Computed values

| Compound | Symmetry | Method | Result | expt. |
|---|---|---|---|---|
| Sr₂Zr₁₁CdAl₂Bi₂ | I4/mmm, No. 139 | DFT-PBEsol | mass per unit volume 6.92 g cm⁻³; signed distance to the hull of all other phases (positive above) 24 meV/atom; total density of states (TDOS) at E_F 0.76 per eV per atom | - |
| Nb₂N₃ | P4̄m2, No. 115 | DFT-r2SCAN | compression modulus 330 GPa | Nb2N3 (Pnma): bulk modulus = 300 GPa (compression in a diamond anvil cell) |
| Cs₆RbSiAs₇S₁₅ | P1, No. 1 | r²SCAN+rVV10 | formation energy -0.79 eV per atom | - |
| Pb₃WN₄ | I4̄3m, No. 217 | DFT-HSE06 | calculated minimum direct band gap 1.90 eV; mass per unit volume 10.29 g cm⁻³; signed distance to the hull of all other phases (positive above) 595 meV/atom | - |